First-principles data

| Formula | Symmetry | Case | Method | Remark | Result | experimental value |
|---|---|---|---|---|---|---|
| MnCoAlB$_2$ (010) | Amm2 | slab thickness = 8.7 Å | HSEsol | - | density of states within about 0.2 eV of the Fermi level 0.261 states/eV per atom | - |
| CaZnAl | C2/m | neutral O interstitial, 36-atom cell, from the pure elements | PBEsol | - | defect formation energy -4.00 eV | - |
| LaHBr$_2$ | P6$_3$/mmc | - | r2SCAN+D3(BJ) | - | calculated smallest direct gap 4.244 eV | - |
| Ti2ZnGa | P4/mmm | Sn substituting for Ga, 1 in 8 | r²SCAN | - | density of states within about 0.4 eV of the Fermi level 0.800 states/eV per atom | - |
| WCo (11$\bar{2}$0) | R$\bar{3}$m | slab thickness = 8.0 Å | r²SCAN | - | work function 4.14 eV | - |
| zinc metatitanate | P$\bar{1}$ | - | r²SCAN | - | volume 14.1 Å³ per atom | - |
| Sr$_3$RhN$_3$ | P6$_3$/m | neutral interstitial Sr (Sr$_\text{i}$), supercell of 28 atoms | r²SCAN | - | density of states within about 0.4 eV of the Fermi level 0.554 states/eV per atom | - |
| HfAuAg | I4mm | - | HSE06 | - | density of states within about 0.4 eV of the Fermi level 0.336 states/eV per atom | - |
| Y$_3$InO$_6$ | R$\bar{3}$ | Hg at the In position (HgIn) (site 2 of 2), substituted fraction x = 1/4 | HSE06 | - | calculated widest gap near the Fermi level 3.535 eV; calculated gap between filled and empty levels 0.587 eV; net spin moment of the cell 1 μB; largest spin moment on one atom 0.160 μB | Y1.5In0.5O3 (alloy, Ia-3): band gap 4.7 eV (film, UV-vis transmission) |
| SnInS2Br | P21/m | - | MS0 | doubtful: it includes the strain energy of another functional's geometry | energy of formation -0.59 eV per atom | - |
| CaLaAgSi$_3$ | Fmmm | neutral interstitial Si (Si$_\text{i}$), supercell of 24 atoms | r²SCAN | - | largest shift of a host atom 1.140 Å | - |
| Y$_3$Pt$_2$Ni | P2$_1$/m | - | HSE06 | - | density of states within about 0.4 eV of the Fermi level 0.522 states/eV per atom | - |
| Mg$_2$Ga | P6$_3$/mmc | - | optB86b-vdW | - | volume 20.4 Å³ per atom | Mg2Ga (P-62c): volume 20.15 Å³/atom (diffraction) |
| BaCaZnBi2 | Cmc21 | (100) surface, 4.8 Å film | r²SCAN | - | ionization potential 3.39 eV | - |
| MgAuZn$_2$ | I4/mmm | - | r²SCAN | - | lattice constant a 4.025 Å; lattice constant c 7.737 Å; density 9.329 g/cm³; mean distance to the nearest neighbour 2.791 Å; shortest distance between two atoms 2.791 Å | - |
| HfRuPdGa | I-4m2 | Zr substituting for Hf, 1 in 8 | HSE06 | doubtful: it includes the strain energy of another functional's geometry | substitution energy 0.05 eV | - |